Crystal	Space group	Case	Theory	Remark	V/N [A^3/atom]	observed
CrNbSi	#189	uniaxially strained by +1.6% along [112̄0]	TPSS	-	13.9	-
AlGa₃In₂P₆	#8	uniaxially strained by +1.5% along [010]	DFT (PBEsol)	-	22.0	-
AsSbSTe₂	#160	-	r2SCAN+rVV10	-	27.1	-
defect chalcopyrite Al₂HgTe₄	-	-	MACE-MPA-0 (machine-learned potential)	-	34.1	-
GaYCu₂S₄	#82	-	DFT (PBEsol)	-	20.5	-
Al₃NP₂	#156	-	DFT (r2SCAN)	-	16.8	-
LaCuAg₂Cl₆	#225	2 GPa	PET-MAD-S 1.6 (machine-learned potential)	-	26.0	-
Ni₂GdSi₃	#191	-	DFT (PBEsol)	-	14.0	-
vacancy-ordered double perovskite cesium hexachlorostannate	-	-	DFT (PBE)	-	34.6	volume = 30.77 Å³/atom (diffraction)
VOClBr	#44	-	PBE+D3(BJ)	-	19.5	-
ZnCl2	P42/nmc	-	r2SCAN+D3(BJ)	-	23.5	ZnCl2 (P21/c): volume = 25.10 Å³/atom (diffraction)
ordered Ge₀.₂Si₀.₈C	#156	-	DFT (PBEsol)	-	10.7	-
CoPd2Ni3	C2	-3% uniaxial strain along [001]	DFT (PBEsol)	-	11.9	-
D022-Ga₃Ti	-	ε_biax = -0.8% in the (100) plane	DFT (PBE)	-	15.9	unstrained Ga3Ti (I4/mmm): volume = 15.75 Å³/atom (diffraction)
SnZrSrBaO₆	#216	-	DFT (PBEsol)	-	14.0	-
CsRbSnF6	P-3m1	P-3m1 order with 100% unlike pairs	DFT-LDA	-	16.6	-
ordered Cd₀.₅Zn₀.₅O	#123	-	DFT (PBE)	-	12.0	-
Al₂ScLaO₆	#155	-	SevenNet-l3i5+D3(BJ) (machine-learned potential)	-	10.3	-
Sn₃GeSi₂N₈	#6	ε_biax = +0.75% in the (001) plane	SevenNet-0 (machine-learned potential)	-	14.2	-
Mg₆TeSeO₁₂	#148	-	DFT (PBEsol)	-	10.7	-
wurtzite cadmium selenide	-	-	DFT (r2SCAN)	-	28.9	volume = 28.05 Å³/atom (diffraction)
NbZrHf₂O₈	#115	ε_biax = -1.2% in the (001) plane	PET-OMat-S (machine-learned potential)	-	11.0	-
tetrataenite (NiFe)	-	ε_biax = -1% in the (001) plane	DFT-LDA	-	10.3	unstrained NiFe (P4/mmm): volume = 11.49 Å³/atom (diffraction)
Si₂CN₄	#41	ε_biax = -2% in the (001) plane	PET-OMAD-S (machine-learned potential)	-	12.9	-
beta-tridymite silica	#194	-	DFT (r2SCAN)	-	16.9	volume = 15.23 Å³/atom (diffraction)
NbWS₂Se₂	#156	-	PBE+D3(BJ)	-	19.2	-
Mn₂Mg₂N	#123	uniaxially strained by +1.5% along [100]	DFT (PBE)	not the ground state	14.0	-
CuCo₈NbTi₂	#25	ε_biax = +2% in the (001) plane	DFT (r2SCAN)	-	12.0	-
AlB2-type hafnium diboride	#191	8 GPa	PET-OMAD-S (machine-learned potential)	-	9.4	HfB2 (P6/mmm) at ambient pressure: volume = 9.90 Å³/atom (diffraction)
TiSi₃O₈	#12	-	DFT (PBE)	-	8.7	-
CrLaGe₃	#194	ε_biax = -2% in the (0001) plane	r2SCAN+rVV10	doubtful	18.7	unstrained CrLaGe3 (P63/mmc): volume = 19.20 Å³/atom (295 K, diffraction)
α-PbO2-type titanium dioxide	-	uniaxially strained by -0.8% along [001]	MACE-MPA-0 (machine-learned potential)	-	10.5	unstrained TiO2 (P42/mnm): volume = 10.41 Å³/atom (diffraction)